compound, symmetry, system, theory, result, observed
Cd₂Zn₂SSe₃, R3m, -, PET-OMAD-S (machine-learned potential), ΔH_f -0.61 eV atom⁻¹, -
SnPdTe₃Se, P3m1, ε_biax = +0.75% in the (0001) plane, vdW-DF2, mean density of states in a window of roughly ±0.2 eV centred on E_F 0.439 states/eV per atom, -
A15 V₃Sn, Pm-3n, -3.6% uniaxial deformation along [111], BEEF-vdW, volume 15.3 Å3/atom, unstrained V3Sn (Pm-3n): volume = 15.35 Å³/atom (diffraction)
GaAl4BP6, P3m1, -, DFT-PBEsol, theoretical lowest direct bandgap 0.877 eV, -
Fe₂Mn₃Pt₂Ni intermetallic, Pmm2, "(001) plane strained biaxially by +3%, remaining dimensions unchanged", DFT-r2SCAN, magnetic moment 2.25 μB/atom, -
cadmium tin telluride (CdSn₅Te₆), C2/m, -, DFT-r2SCAN, ΔH_f -0.28 eV atom⁻¹, -
lanthanum bismuth selenide (La₃BiSe₂), P-3m1, -, DFT-r2SCAN, a 4.457 Å; lattice constant c 10.84 Å; crystallographic density D_x 6.978 g/cc; average distance from each atom to its closest neighbor 3.118 Å; shortest Bi–X distance (X in the first shell) 3.255 Å; longest Bi bond length in the first coordination shell 3.255 Å, -
PtPd₂Ga intermetallic, P4/mmm, -, DFT-PBEsol, ΔH_f -0.46 eV atom⁻¹, -
C₂H₁₂Ga₂N₂, P2₁/c, +1.5% [001]/[010] shear strain, HSE06+D3, average distance from each atom to its closest neighbor 1.229 Å; shortest Ga–X distance (X in the first shell) 1.569 Å; longest Ga bond length in the first coordination shell 1.584 Å, -
zinc nitride (ZnN₆), C2, ε_biax = -1% in the (001) plane, AM05, conduction-band effective mass 1.67 m₀, -
CoNiSn intermetallic, P-62m, -, DFT-PBEsol, volume 13.6 Å3/atom, CoNiSn (P63/mmc): volume = 12.76 Å³/atom (diffraction)
Te, R-3, pressure: 1.5 GPa, HSE06+D3, conduction-band effective mass 0.14 m₀, Te (P3121) at ambient pressure: electron mass = 0.08 m_e (density-of-states)
magnesium mercury tin selenide (Mg₂HgSnSe₄), Pmm2, -, DFT-HSE06, theoretical band gap 0.00 eV, -
rock-salt ZnO, Fm-3m, -0.5% uniaxial strain along [111], mBJ, theoretical lowest direct bandgap 4.368 eV, "unstrained ZnO (hexagonal, P63mc): band gap = 3.3 eV"
sodium cadmium fluoride (NaCdF₃), Pm-3m, -, DFT-r2SCAN, conduction-band effective mass 0.49 m₀, -
ScTaNb, P3m1, -, WC, mean density of states in a window of roughly ±0.2 eV centred on E_F 1.209 states/eV per atom; mean Fermi speed 2.954 10⁵ m/s, -